Calculated properties

## Sc3SnO2 in P63/mmc, +0.75% shear strain between [0001] and [1-100]
PBEsol results
density of states within about 0.4 eV of the Fermi level: 0.488 states/eV per atom
energy relative to the unstrained cell: 0.214 meV/atom
shear stress: 0.649 GPa

## tetragonal Al2Co3Si in P4/mmm, ferromagnetically ordered
PBEsol results
formation energy: -0.64 eV per atom

## rhombohedral CrSiS3 in R-3
LDA results
remark: not the ground state; doubtful: it includes the strain energy of another functional's geometry
formation energy: -0.73 eV per atom

## TiMo6 in Fmmm
r²SCAN results
density of states within about 0.2 eV of the Fermi level: 0.670 states/eV per atom

## orthorhombic In4Pt2LuY in Amm2
r²SCAN results
density: 10.65 g/cm³
mean distance to the nearest neighbour: 2.809 Å
lattice constant a: 7.587 Å
lattice constant b: 4.388 Å
lattice constant c: 10.43 Å
mean distance from the Pt site to its 9 nearest neighbours: 2.877 Å

## Ta4NbMo5 in P4/mmm
SevenNet-l3i5 (machine-learned potential) results
formation energy: -0.22 eV per atom

## hexagonal ordered Mo0.5W0.5S2 in P-6m2
HSE06 results
theoretical band gap: 1.46 eV
expt.: Mo0.5W0.5S2 (alloy, P63/mmc): band gap = 1.4 eV (photoluminescence at ambient conditions)

## rhombohedral Mn4Pt3 in R3, at p = 5 GPa
PBEsol results
remark: not the ground state; doubtful: the cells may be in different spin or electronic states, so their differences needn't come from the stated change
density of states within about 0.2 eV of the Fermi level: 1.075 states/eV per atom
spin polarisation near the Fermi level: 6.39 %
largest spin moment on one atom: 2.948 μB

## rhombohedral Ca6La in R-3
PBEsol results
density: 2.295 g/cm³
mean distance to the nearest neighbour: 3.672 Å
lattice constant a: 16.09 Å
lattice constant c: 3.672 Å
mean distance from the La site to its 8 nearest neighbours: 3.693 Å

## rhombohedral LiK2Rb3As2 in R-3m
PBEsol results
shear modulus (Hill average): 7.28 GPa
Young's modulus (Hill average): 18.75 GPa
elastic constant C11: 30.52 GPa
elastic constant C12: 11.63 GPa
elastic constant C13: 3.46 GPa

## orthorhombic caesium uranate in Cmmm, uniaxial strain ∥ [100]: +3%
HSE06 results
theoretical band gap: 3.91 eV

## rhombohedral Al3Ga2InP6 in R3, with the lattice vectors of InGa2Al3As6
r²SCAN results
shear modulus (Hill average): 45.30 GPa
Young's modulus (Hill average): 104.8 GPa
elastic constant C11: 117.0 GPa
elastic constant C12: 23.97 GPa
elastic constant C13: 11.91 GPa